Computed values

formula  space group  system  method  remark  result  observed
ordered Hg₀.₅Zn₀.₅Se(010)  Cm, no. 8  10.3 Å film  r2SCAN+rVV10  -  ionization potential 5.7 eV  -
Cs₂Al₂P₂S(110)  C2/m, no. 12  11.2 Å film  HSE06  -  calculated VBM–CBM gap 2.7 eV  -
SrNiSi₃(100)  I4mm, no. 107  8.3 Å film  HSE06  doubtful  electronic DOS in a window of about ±0.2 eV centered on the Fermi energy 0.309 states/eV per atom  -
RbCrCl₃  P1̄, no. 2  neutral Cr vacancy (4-fold site), 30-atom cell  r2SCAN+rVV10  not the ground state  M_tot per cell 18 μB; largest local magnetic moment (spin contribution) 3.578 μB  -
SnTaVS6  Cm  -  HSE06+D3(BJ)  -  largest local magnetic moment (spin contribution) 1.773 μB  -
W₂RuIr₄Cu(112̄0)  P3m1, no. 156  5.5 Å film  MACE-MPA-0 (machine-learned potential)  -  specific surface energy 2.8 J/m2  -
Nb3Au  Pm-3n  -  PBEsol  -  electronic DOS in a window of about ±0.4 eV centered on the Fermi energy 1.154 states/eV per atom  -
KNiRhCl₆  P312, no. 149  -  HSE06  -  calculated largest spacing between adjacent energy levels near the Fermi level 3.643 eV; calculated occupied-unoccupied gap 3.643 eV; largest local magnetic moment (spin contribution) 1.641 μB  -
Ni₇Li₅  Pmm2, no. 25  -  MACE-MPA-0 (machine-learned potential)  -  mean atomic volume 12 Å^3/atom  -
RhCu₂In  I4̄m2, no. 119  neutral Cu vacancy (site 2 of 2), 32-atom cell  PBEsol  -  electronic DOS in a window of about ±0.4 eV centered on the Fermi energy 0.397 states/eV per atom  -
Ni₄Au₂Si₇(001)  C2/m, no. 12  14.9 Å film  r2SCAN  -  specific surface energy 1.9 J/m2  -
Ba₃LaFe₂O₉  P3̄m1, no. 164  neutral Fe vacancy, 30-atom cell  r2SCAN  doubtful  electronic DOS in a window of about ±0.4 eV centered on the Fermi energy 0.245 states/eV per atom; spin polarization near the Fermi level -82.11 %; M_tot per cell 12 μB  -
La₂YLu₃O₉  P3m1, no. 156  S substituting for O (site 7 of 9), 2.78% S  r2SCAN+D3(BJ)  -  calculated largest spacing between adjacent energy levels near the Fermi level 3.797 eV; calculated occupied-unoccupied gap 3.797 eV  -
Mg₄Nb₄FeRu₃Ni₄  P4̄3m, no. 215  -  revTPSS  doubtful: it includes the strain energy of another functional's geometry  E_form -0.1 eV atom⁻¹  -
Cu4Al  P-3m1  (0001) surface, 20.3 Å film  HSE12s  doubtful: it includes the strain energy of another functional's geometry  specific surface energy 1.5 J/m2  -
Y5PtZn4  P4/mmm  (101) surface, 6.9 Å film  HSE06  -  calculated VBM–CBM gap 0.0 eV  -
Rh₂Pd  I4/mmm, no. 139  -  AM05  -  electronic DOS in a window of about ±0.4 eV centered on the Fermi energy 1.647 states/eV per atom  -
AgGaS2  Pna21  Sb substituting for S (site 2 of 2), 1 in 16  PBEsol  doubtful  calculated largest spacing between adjacent energy levels near the Fermi level 0.480 eV  AgGaS2 (Pna21): band gap 2.7 eV (nanostructure, 295 K, optical absorption)
Ti₄TaRu  C2/m, no. 12  -  HSE06  doubtful: it includes the strain energy of another functional's geometry  E_form -0.3 eV atom⁻¹  -
La₂Cu₆P₃  P6̄2m, no. 189  -  r2SCAN  -  electronic DOS in a window of about ±0.4 eV centered on the Fermi energy 0.399 states/eV per atom  -
NbRh(101)  P4/mmm, no. 123  6.8 Å film  HSE12s+SOC  -  work function φ 4.6 eV  -
InAl₃B₂P₆  P3m1, no. 156  Si substituting for Al (site 1 of 3), 1 in 9  SCAN  doubtful: it includes the strain energy of another functional's geometry  substitution energy 1.5 eV  -
CuAu-type NbIr  -  Na substituting for Nb, 1 in 16  PBEsol  -  electronic DOS in a window of about ±0.4 eV centered on the Fermi energy 0.849 states/eV per atom  -
Cu₂HgSiSe₂Te₂(110)  Fmm2, no. 42  5.9 Å film  r2SCAN+D3(BJ)  doubtful: it includes the strain energy of another functional's geometry  specific surface energy 0.5 J/m2  -